Computed values

Task: estimate the MACE-MPA-0 (machine-learned potential) result for Sr4RhAg2 (C2/m, monoclinic).
Answer: volume per atom 34 Å³ per atom

Q: What does DFT (PBEsol) give for BaPt2Ga2 (P4/nmm, tetragonal)?
A: The volume per atom is 20 Å³ per atom.

Q: What does PET-OMAD-S+D3(BJ) (machine-learned potential) give for Ga2Al2NP3 (Cm, monoclinic)?
A: The volume per atom is 17 Å³ per atom.

Task: estimate the DFT (r2SCAN) result for W2Mo (I4/mmm, tetragonal).
Answer: volume per atom 16 Å³ per atom

Q: What does MACE-MPA-0 (machine-learned potential) give for CaZrAsPO8 (Cm, monoclinic)?
A: The volume per atom is 14 Å³ per atom.

In the lab, InBi (P4/nmm) shows a volume of 29.88 Å³/atom (diffraction).
Q: What does r²SCAN+SOC give for InBi (indium bismuthide) (P-6m2, hexagonal)?
A: The volume per atom is 30 Å³ per atom.

Task: estimate the hybrid DFT (HSE06) result for ZnAl2SiAs4 (I-42m, tetragonal).
Answer: volume per atom 22 Å³ per atom

Q: What does SevenNet-l3i5 (machine-learned potential) give for PtAgGa2 (Pmc21, orthorhombic)?
A: The volume per atom is 18 Å³ per atom.

Task: estimate the DFT (r2SCAN) result for Ta5Ru6Ni (Immm, orthorhombic).
Answer: volume per atom 15 Å³ per atom

Task: estimate the DFT (PBEsol) result for ordered Sc2Mg0.5Cd0.5S4 (F-43m, cubic).
Answer: volume per atom 21 Å³ per atom

Q: What does DFT (r2SCAN) give for Zr2MoCu (P4/mmm)?
A: The volume per atom is 18 Å³ per atom.

Q: What does DFT (PBEsol) give for Ir2CoPt (P4mm, tetragonal)?
A: The volume per atom is 13 Å³ per atom.

Task: estimate the DFT (r2SCAN) result for Zr2RuGe2 (P4/mbm, tetragonal).
Answer: volume per atom 17 Å³ per atom

Q: What does DFT (r2SCAN) give for PdCu2Zn3 (P4/mmm, tetragonal)?
A: The volume per atom is 13 Å³ per atom.

Q: What does DFT (r2SCAN) give for MoRuNiSi3 (R3m, rhombohedral)?
A: The volume per atom is 15 Å³ per atom.

Task: estimate the DFT (r2SCAN) result for Hf2IrPd (Cmcm, orthorhombic).
Answer: volume per atom 18 Å³ per atom